Calculated properties

Formula; Symmetry; Case; Method; Remark; Result; measured
Ag₅CuSn₂; Pmm2, orthorhombic; -; GGA-PBEsol; -; density of states within about 0.4 eV of the Fermi level 0.262 states/eV per atom; -
L12 lanthanum tristannide; Pm-3m, cubic; Y atom occupying a La lattice site, 1 in every 8 substituted; r²SCAN; -; density of states within about 0.4 eV of the Fermi level 0.530 states/eV per atom; -
NbMoC₂; P-3m1, trigonal; -; r²SCAN; -; density of states within about 0.4 eV of the Fermi level 0.590 states/eV per atom; -
osbornite (titanium mononitride); -; Cl atom occupying a N lattice site, 1 in every 16 substituted; PW91; -; density of states within about 0.4 eV of the Fermi level 0.408 states/eV per atom; -
Pd₂Sb₂TeSe; P2₁, monoclinic; -; GGA-PBE; -; density of states within about 0.4 eV of the Fermi level 0.427 states/eV per atom; -
WMoGeSi₃; P4mm, tetragonal; Re atom occupying a Mo lattice site, 1 in every 4 substituted; PBE+rVV10L; -; density of states within about 0.4 eV of the Fermi level 0.164 states/eV per atom; -
Hf₂ZrTi₂N₅; Imm2, orthorhombic; C atom occupying a N lattice site (site 4 of 5), 20% C-doped; r²SCAN; -; density of states within about 0.4 eV of the Fermi level 0.339 states/eV per atom; -
PbGeCSi; P3m1; -; r²SCAN; -; density of states within about 0.4 eV of the Fermi level 0.108 states/eV per atom; -
B1 hafnium mononitride; -; -; r2SCAN+SOC; -; density of states within about 0.4 eV of the Fermi level 0.294 states/eV per atom; -
LiRuZn₂; Fm-3m, cubic; neutral missing Zn atom, 32-atom host supercell; DFT-LDA; -; density of states within about 0.4 eV of the Fermi level 0.577 states/eV per atom; -
PtPBr; P3m1, trigonal; -; r²SCAN; -; density of states within about 0.4 eV of the Fermi level 0.086 states/eV per atom; -
C15 TaCo2; Fd-3m; Mo substituting for Ta, 25% Mo; RPBE; -; "density of states within about 0.4 eV of the Fermi level 1.528 states/eV per atom; spin polarisation near the Fermi level -12.01 %; largest spin moment on one atom 0.392 μB"; -
ZrTi3N4; Pm-3m; Pb substituting for Zr, 1 in 4; r2SCAN+rVV10; -; density of states within about 0.4 eV of the Fermi level 0.406 states/eV per atom; -
HfTa₂NbN₄; P-6m2, hexagonal; Zr atom occupying a Hf lattice site, 1 in every 4 substituted; GGA-PBE; -; density of states within about 0.4 eV of the Fermi level 0.234 states/eV per atom; -
CoNi₄Si₁₀; Immm, orthorhombic; Cu atom occupying a Ni lattice site (site 1 of 2), 12.5% Cu-doped; r²SCAN; -; density of states within about 0.4 eV of the Fermi level 0.221 states/eV per atom; -
W₂MoSi₆; Immm, orthorhombic; Ge atom occupying a Si lattice site (next to 2 Mo, 5 Si and 3 W), 8.33% Ge-doped; GGA-PBE; -; density of states within about 0.4 eV of the Fermi level 0.145 states/eV per atom; -
tantalum monocarbide; P6₃mc, hexagonal; -; GGA-PBE; -; density of states within about 0.4 eV of the Fermi level 0.405 states/eV per atom; -
beta-molybdenum diboride; R-3m, rhombohedral; Re atom occupying a Mo lattice site, 12.5% Re-doped; BLYP; -; density of states within about 0.4 eV of the Fermi level 0.274 states/eV per atom; -
CoPd₃; Pm-3m, cubic; -; GGA-PBE; -; "density of states within about 0.4 eV of the Fermi level 1.475 states/eV per atom; spin polarisation near the Fermi level -63.19 %; largest spin moment on one atom 2.170 μB; Drude plasma energy (mean over directions) 5.997 eV; resistivity times mean free path, ρλ (mean over directions) 6.683 10⁻¹⁶ Ω m²; energy of mixing from Pd and Co in the Fm-3m structure 41.61 meV/atom"; CoPd3 (alloy, Fm-3m): ordered moment 2 μB (for Co, neutron diffuse scattering)
Fe₇Ru; P-6m2, hexagonal; -; TPSS; doubtful; density of states within about 0.4 eV of the Fermi level 1.248 states/eV per atom; -
Si₃Ge₅; P1, triclinic; -; optB86b-vdW; -; density of states within about 0.4 eV of the Fermi level 0.169 states/eV per atom; -
Ru₂Ni; P-3m1, trigonal; -; GGA-PBE; -; density of states within about 0.4 eV of the Fermi level 1.366 states/eV per atom; -
TaNb₃PN₃; Pm, monoclinic; C atom occupying a N lattice site (site 2 of 3), 1 in every 12 substituted; GGA-PBEsol; -; density of states within about 0.4 eV of the Fermi level 0.261 states/eV per atom; -
LaPt₂Si₂; Cmme, orthorhombic; -; rev-vdW-DF2; -; density of states within about 0.4 eV of the Fermi level 0.480 states/eV per atom; -
TiNbCN; R3m; -; GGA-PBEsol; -; density of states within about 0.4 eV of the Fermi level 0.337 states/eV per atom; -
GeSi2C2Sn; P3m1; -; r²SCAN; -; density of states within about 0.4 eV of the Fermi level 0.117 states/eV per atom; -
WRuN; P4/nmm, tetragonal; -; GGA-PBE; -; density of states within about 0.4 eV of the Fermi level 0.696 states/eV per atom; -
Ta2NbN3; P-62c; V substituting for Ta (6-fold site), 8.33% V; DFT-LDA; -; density of states within about 0.4 eV of the Fermi level 0.135 states/eV per atom; -
FePtNi; P3m1, trigonal; Cu atom occupying a Pt lattice site, 11.1% Cu-doped; GGA-PBEsol; -; "density of states within about 0.4 eV of the Fermi level 0.988 states/eV per atom; spin polarisation near the Fermi level -48.21 %; net spin moment of the cell 32.84 μB; largest spin moment on one atom 2.754 μB"; -
TiNiSi₄; R-3m, rhombohedral; neutral missing Ni atom, 24-atom host supercell; GGA-PBEsol; -; density of states within about 0.4 eV of the Fermi level 0.392 states/eV per atom; -
InGaScSb₃; I4mm, tetragonal; Hg atom occupying an In lattice site, 1 in every 5 substituted; GGA-PBE; -; density of states within about 0.4 eV of the Fermi level 0.480 states/eV per atom; -
SrMn₂As₂; P-3m1, trigonal; Al atom occupying an As lattice site, 1 in every 12 substituted; GGA-PBEsol; not the ground state; "density of states within about 0.4 eV of the Fermi level 0.820 states/eV per atom; spin polarisation near the Fermi level -12.74 %; net spin moment of the cell 28.11 μB; largest spin moment on one atom 2.855 μB"; -